Simulation summary

Measurements on LiGaO2 (Pna21) find a band gap of 5.6 eV (powder, optical band gap). Calculations on LiGaO2 [Pna21] with an optimally tuned hybrid with spin-orbit coupling yield a calculated E_gap of 6.42 eV.
With DFT (r2SCAN), we obtain for ZrTi2Fe9 [#166] an atomic volume of 13.5 A^3/atom.
With r²SCAN+rVV10, we obtain for the (30-2) surface of Rb2Sb4S7 [P21/c] a specific surface energy of 0.29 J/m².
With AMSET without the carriers' screening of phonons (r²SCAN's bands fitted to HSE06's, with spin-orbit coupling), we obtain for In2SbP [I-42d] a hole mobility at 600 K (AMSET) of 93 cm² V⁻¹ s⁻¹, a peak thermoelectric power factor (PF) for holes calculated with AMSET at 600 K of 29.6 μW/(cm K²), a p-type Seebeck coefficient S (10¹⁹ cm⁻³, 600 K, AMSET) of 345 μV K⁻¹, a ZT_max (p-type, T = 600 K, κ_ph assumed) of 0.86, an AMSET hole mobility along the second-best axis at 600 K of 87 cm² V⁻¹ s⁻¹ and a polar optical phonon scattering rate of holes in the pure crystal at 600 K of 37.0 per ps.
Calculations on the (021) face of LiCrP2O7 (lithium chromium pyrophosphate) [#5] with r²SCAN+U (remark: may be polar) yield a specific surface energy of 1.22 J/m².
Calculations on Ni5Zn2Sb [#139] with r²SCAN, for the best-conducting or the mean polarisation (remark: above a zero of ε1 at 3.25 eV that is too damped to count) yield an E_pl of the lowest plasmon mode (best-conducting or average polarization) of 16.80 eV.
In experiments on Ca5(PO4)3F (P63/m), the electronic permittivity is 2.67 (apatite, along c). Calculations on Ca5(PO4)3F (calcium fluoride phosphate) [#176] with DFT (r2SCAN) yield an electronic part of the relative permittivity at the r²SCAN level of 2.76.
Calculations on CaBi2O4 [#12] with derived from AMSET without the carriers' screening of phonons (r²SCAN's bands fitted to HSE06's, with spin-orbit coupling), and from the phonons' Boltzmann equation (r²SCAN+rVV10) yield a figure of merit zT at 900 K and optimal electron doping, with κ_l scaled from its 300 K value of 0.16.
With Meep, on r²SCAN, we obtain for Sc9In3O2 [#164] a 365 nm extinction ratio as a wire-grid polarizer of 19.0 dB and a transmission of the wire grid at 365 nm of 64 %.
Calculations on AsTe [#225] (temperature: 300) with self-consistent phonons (a learned potential corrected by r²SCAN+rVV10, on DFT's structure as the potential relaxed it when warm) yield a lowest static mode wavenumber in the superlattice at 300 K from SCPH using an r2SCAN-corrected machine-learned force field of -24 cm⁻¹, a static frequency of the softest cell-doubling mode at 300 K (SCPH, r2SCAN-corrected potential) of 21 cm⁻¹, a static ω(Γ) of the lowest optical branch at T = 300 K (SCPH, ML potential corrected to r2SCAN) of 122 cm⁻¹, an anharmonicity measure σ including zero-point motion at 300 K from SCPH with an r2SCAN-corrected potential of 0.57 and an anharmonicity measure σ^A at 300 K without zero-point motion (SCPH, r2SCAN-corrected potential) of 0.57.
With Boltzmann equation in PET-MAD, on a structure that the potential relaxed and DFT didn't, we obtain for Cu2CdGeS4 (copper cadmium germanium sulfide) [#31] (temperature: 300) a relative coherence contribution to the lattice thermal conductivity at 300 K (BTE, machine-learned potential) of 3.00 %, a τ_4ph⁻¹/τ_tot⁻¹ for heat-carrying phonons at T = 300 K (machine-learned potential, Boltzmann equation) of 17.0 %, a phonon mean-free-path at a normalised accumulated thermal conductivity of 0.5 at 300 K (Peierls–Boltzmann equation, ML interatomic potential) of 89.5 nm, a 300 K lattice thermal conductivity (LTC) along a from the Peierls–Boltzmann equation using a machine-learned potential of 3.93 W m-1 K-1, a phononic thermal conductivity κ_ph parallel to the crystallographic b axis at 300 K from the BTE with a machine learning potential (MLP) of 3.14 W m-1 K-1 and a lattice thermal conductivity along the c axis at 300 K (BTE, MLIP) of 3.89 W m-1 K-1.
Measurements on Al5C3N (P63mc) find a volume of 11.22 Å³/atom (diffraction). With hybrid DFT (HSE06), we obtain for Al5C3N [#194] an atomic volume of 11.1 A^3/atom.
With DFT (r2SCAN), we obtain for CaAg2Zn3 [#191] a r2SCAN square-wire resistivity ρ (w = 8 nm, T = 300 K) of 17.2 μΩ cm.
With r²SCAN+D4, we obtain for TbBr (terbium monobromide) [#166] (remark: 4f moments left out) a maximum on-site magnetic moment of 0.13 Bohr magnetons, a μ_0M of 0.00 T and a min(E_non-FM) − E_FM of -13 meV per magnetic atom.
Calculations on Mg2Ta2O7 [#12] with DFT (r2SCAN) yield a net magnetization of 0.00 μB per atom.
Calculations on half-Heusler hafnium nickel tin with HSE06 with spin-orbit coupling, on the junction's k-mesh yield a calculated junction material's electronic gap including spin–orbit effects of 0.40 eV.
Calculations on Sr3In2Ge [#63] with r²SCAN+rVV10 yield a net magnetization of 0.00 μB per atom.
In the lab, RbAs (P212121) shows a volume of 34.27 Å³/atom (diffraction). Calculations on RbAs [#19] with r²SCAN+rVV10 yield an atomic volume of 33.8 A^3/atom.
With DFT (r2SCAN), we obtain for the TcCo2In4 (102) surface [#123] a specific surface energy of 1.22 J/m².
Calculations on NaLiHfO3 [C2/c] with DFT (r2SCAN) yield a frequency of the highest optical mode at q = 0 neglecting LO–TO splitting of 714 cm⁻¹, a Raman scattering efficiency of the strongest peak in the 120–400 cm⁻¹ range of 17.2 10⁻⁹ per cm and steradian, a Raman area ratio A_peak/A_total (strongest peak within 120–400 cm⁻¹ over full spectrum) of 12 % and a total Raman scattering efficiency in the 120–400 cm⁻¹ range (excluding LO modes) of 56.6 10⁻⁹ per cm and steradian.
With DFT (r2SCAN), we obtain for Ti4Al2ON [P-3m1] a mass per unit volume of 4.42 g/cm3, a formation energy ΔE_cp relative to the most competing phases of 38 meV atom⁻¹, an E_coh of 5.63 eV per atom and a DOS at E_F of 0.61 per eV per atom.
With DFT (r2SCAN), we obtain for CaMnSb2 [#129] a maximum on-site magnetic moment of 4.11 Bohr magnetons, a μ_0M of 0.00 T, an absolute DOS spin polarization at E_F of 0.00 % and a min(E_non-FM) − E_FM of -311 meV per magnetic atom.
With DFT (r2SCAN), we obtain for TaVO5 [#62] a mass per unit volume of 4.50 g/cm3, a formation energy ΔE_cp relative to the most competing phases of -39 meV atom⁻¹ and an E_coh of 6.67 eV per atom.
Calculations on MgPd2In3 [#115] with DFT (r2SCAN) yield an atomic volume of 21.5 A^3/atom.
With DFT (r2SCAN), we obtain for La3ZnO [#63] a net magnetization of 0.00 μB per atom.
With AMSET without the carriers' screening of phonons (r²SCAN's bands fitted to HSE06's, with spin-orbit coupling), we obtain for Al2BiP [#122] a hole mobility at 600 K (AMSET) of 59 cm² V⁻¹ s⁻¹, a peak thermoelectric power factor (PF) for holes calculated with AMSET at 600 K of 27.1 μW/(cm K²), a p-type Seebeck coefficient S (10¹⁹ cm⁻³, 600 K, AMSET) of 386 μV K⁻¹, a ZT_max (p-type, T = 600 K, κ_ph assumed) of 0.79, an AMSET hole mobility along the second-best axis at 600 K of 52 cm² V⁻¹ s⁻¹ and a polar optical phonon scattering rate of holes in the pure crystal at 600 K of 37.5 per ps.
Calculations on Nb3Te2 [I4/mmm] with DFT (r2SCAN) yield a r2SCAN electron-phonon resistivity at 300 K in the lowest-resistivity direction of 24.40 μΩ cm, a ratio of the largest to the smallest principal resistivity calculated with r2SCAN of 15.70, a phonon-limited resistivity at 77 K from the Ziman formula (r2SCAN) of 5.85 μΩ cm, a temperature coefficient of the phonon-limited resistivity at 300 K in r2SCAN of 0.358 % per K, a Drude momentum relaxation time at T = 300 K calculated with r²SCAN of 8.2 fs and a r2SCAN plasma frequency of 4.10 eV.
Calculations on SrAg [Cmcm] (spin-orbit: if heavy) with r²SCAN with the coupling to phonons yield a Sommerfeld constant from r2SCAN with any spin-orbit coupling correction included of 3.77 mJ/(mol K²).
Calculations on Fe8Co [#139] with r²SCAN+DMFT at 600 K with a fixed double counting, paramagnetic, with an assumed rate for phonons yield an electrical resistivity at 600 K from dynamical mean-field theory of 65.9 μΩ cm and a paramagnetic-state thermoelectric power at 600 K from dynamical mean-field theory of -1 μV K⁻¹.
Calculations on MgGeP2 [I-42d] with AMSET without the carriers' screening of phonons (r²SCAN's bands fitted to HSE06's, with spin-orbit coupling) yield an electron mobility at 600 K (AMSET) of 93 cm² V⁻¹ s⁻¹, an n-type PF_max at 600 K calculated with AMSET of 29.2 μW/(cm K²), an AMSET thermopower at n = 10¹⁹ cm⁻³ and T = 600 K of -358 μV K⁻¹, a maximum figure of merit zT under electron doping at 600 K using an assumed lattice thermal conductivity of 0.92, a second-best-axis μ_n at 600 K computed with AMSET of 88 cm² V⁻¹ s⁻¹ and an electron POP scattering rate at 600 K (undoped crystal) of 42.3 per ps.
Calculations on LaScCu2Si2 [#164] with DFT (r2SCAN) yield a ΔE_f of -0.69 eV per atom.
Calculations on Gd4Te7 [#115] with hybrid DFT (HSE06) (remark: without scattering by electrons or spins, k-mesh untested; metallic, and in good metals electrons carry most of the heat; the lattice part leaves out scattering by electrons, so may be too high) yield a κ_ph(300 K) along a from HSE06 Boltzmann transport calculations of 1.44 W m-1 K-1, a lattice thermal conductivity κ_b at 300 K from HSE06 BTE calculations of 1.44 W m-1 K-1, a lattice part of the thermal conductivity parallel to c at 300 K (Boltzmann transport theory, HSE06 hybrid DFT) of 0.81 W m-1 K-1, an average isotopically pure lattice thermal conductivity at 300 K (BTE, HSE06) of 1.24 W m-1 K-1 and a BTE-calculated κ_latt in the direction of easiest heat flow at 300 K (DFT-HSE06) of 1.44 W m-1 K-1.